Simulation summary

| compound | space group | system | theory | remark | result | observed |
|---|---|---|---|---|---|---|
| orthorhombic germanium monoselenide | - | 2D form, 1-layer-thick film | HSE06@PBE | - | ionization potential (IP) 4.75 eV | GeSe (orthorhombic (GeS-type, Pnma)): ionisation energy = 5.47 eV (photoemission) |
| WNbSe2Te2 | P3m1 | P atom occupying a Se lattice site (next to 3 Nb), 1/8 substitution | PBE+D3(BJ) | - | density of states within about 0.4 eV of the Fermi energy 0.433 states/eV per atom | - |
| TiSiN2O | P2_1 | - | GW (G₀W₀@PBE) | - | theoretical band gap 4.16 eV | - |
| Hf3La2CN4 | R-3m | O atom occupying a N lattice site (site 2 of 2), x_O = 25% | GGA-PBEsol | - | unit-cell parameter a 3.289 Å; length of lattice vector c 43.25 Å; average nearest-neighbor distance at the 3-coordinate dopant site 2.247 Å; atomic volume change ΔΩ/Ω0 -0.529 % | - |
| SnCuO2 | P4mm | sheet, 2 layers | LDA | doubtful: it includes the strain energy of another functional's geometry | energy of cleavage 0.44 J/m2 | - |
| Pt6Mo2W | C2/m | neutral Pt vacancy (next to 5 Mo and 7 Pt), 27-atom supercell, referenced to the pure elements | vdW-DF2 | doubtful: it includes the strain energy of another functional's geometry | formation enthalpy 0.42 eV | - |
| Sc3BiSe2Te4 | - | 2D form | PBE+SOC | doubtful: it includes the strain energy of another functional's geometry | formation energy per atom -1.04 eV/atom | - |
| GaInN2 | Cm | - | PET-MAD-S 1.6+D3(BJ) (machine-learned potential) | - | energy of mixing ΔE_mix (reference states: InN and GaN, both in space group P63mc) 22.00 meV atom⁻¹ | - |
| GaInSc2N4 | R-3m | neutral Sc vacancy, 32-atom host supercell | r²SCAN | - | largest on-site spin moment 0.439 μ_B | - |
| AgCo (11-20) surface | P-6m2 | slab thickness = 6.8 Å | GGA-PBE | - | density of states within about 0.2 eV of the Fermi energy 1.106 states/eV per atom; spin polarization around the Fermi energy -73.06 %; largest on-site spin moment 1.819 μ_B | - |
| WTiO4 | Imm2 | (100) surface, 8.0 Å film | GGA-PBEsol | - | avg. NN distance rNN 1.822 Å; extent of the slab's atomic coordinates along the surface normal 6.894 Å; shortest nearest-neighbor distance 1.757 Å | - |
| SnGe2 | P3m1 | neutral Ge-on-Sn antisite defect (site 2 of 2), 24-atom host supercell | GGA-PBE | - | average displacement of first-nearest-neighbor atoms away from the defect site -0.116 Å; largest displacement of a host atom 0.125 Å | - |
| gamma-brass Cd8Au5 | - | neutral Au vacancy (12-fold site), supercell of 26 atoms, under cadmium-rich conditions | r2SCAN+D3(BJ) | doubtful | formation enthalpy 0.15 eV | - |
| InScN2 | R-3m | Ti atom occupying a Sc lattice site, 1/7 substitution | GGA-PBE | doubtful: the moment doesn't fit the electron count, so bands are partly filled on this k-mesh | net spin magnetic moment per cell 0.841 μ_B; largest on-site spin moment 0.435 μ_B | - |
| NbAsP | C2/m | Cl substituting for P, 1 in 12 | GGA-PBEsol | - | density of states within about 0.4 eV of the Fermi energy 0.232 states/eV per atom | - |
| Ca2Cl3Br (11-20) surface | P-6m2 | slab thickness = 7.1 Å | revPBE+D3(BJ) | doubtful: it includes the strain energy of another functional's geometry | E_surf 0.21 J/m2 | - |
| In2YN3 | P-3m1 | neutral N vacancy (next to 6 In), 24-atom host supercell | GGA-PBE | - | theoretical E_LUMO − E_HOMO 0.000 eV | - |
| Nb2AsP (010) surface | Pc | slab thickness = 4.8 Å | PET-OMat-S+D3(BJ) (machine-learned potential) | - | E_surf 2.28 J/m2 | - |
| Cs2TaCl6 | Fm-3m | (111) surface, 18.4 Å film | GGA-PBE | - | density of states within about 0.2 eV of the Fermi energy 1.032 states/eV per atom | - |
| ReMoS3Se | Pm | 2D form, 2 layers thick | GGA-PBE | - | density of states within about 0.2 eV of the Fermi energy 0.471 states/eV per atom | - |
| Al3As2Sb (100) surface | I-4m2 | slab thickness = 4.2 Å | GGA-PBE | - | ionization potential (IP) 5.12 eV | - |
| bcc elemental iron (111) surface | - | slab thickness = 11.3 Å | GGA-PBE | - | workfunction 3.97 eV | work function = 4.81 eV ((111) face) |
| SnGeSi2O8 | Pm | - | LDA | doubtful: it includes the strain energy of another functional's geometry | formation energy per atom -2.48 eV/atom | - |
| Bi2GaIn (11-20) surface | R-3m | slab thickness = 4.3 Å | PW91 | - | workfunction 4.31 eV | - |
| CoNiGeSi | Pmn21 | (010) surface, 15.8 Å film | r²SCAN | - | workfunction 4.82 eV | - |
| InS | P63/mmc | sheet, 3 layers | PBE+D3(BJ) | - | theoretical band gap 1.22 eV | bulk InS (β, orthorhombic, Pnnm): band gap = 2.07 eV (indirect) |
| wurtzite gallium(III) antimonide (11-20) surface | - | slab thickness = 4.3 Å | GGA-PBEsol | - | ionization potential (IP) 5.11 eV | GaSb (F-43m): ionisation energy = 4.76 eV |
| Ga2TlLa3Mg3 | P3 | neutral La-on-Mg antisite defect, 27-atom supercell, referenced to the pure elements | GGA-PBE | - | formation enthalpy 0.86 eV | - |
| Mo2W | - | slab model of the (110) surface, thickness ≈ 9 Å | GGA-PBEsol | - | theoretical band gap 0.00 eV | - |
| AlInO3 | R32 | S atom occupying an O lattice site (next to 2 Al and 2 In), 1/24 substitution | r²SCAN | - | theoretical max. energy gap near EF 2.683 eV; theoretical E_LUMO − E_HOMO 2.683 eV | - |
| molybdenum(IV) selenide | - | 2D form, in-plane strain εxx = εyy = +0.5% | GGA-PBE | - | ionization potential (IP) 5.26 eV | - |
| Ti2MnCdO6 | Pc | In atom occupying a Cd lattice site, 1/4 substitution | LDA | not the ground state; doubtful: the moment doesn't fit the electron count, so bands are partly filled on this k-mesh | theoretical max. energy gap near EF 0.855 eV; theoretical E_LUMO − E_HOMO 0.000 eV | - |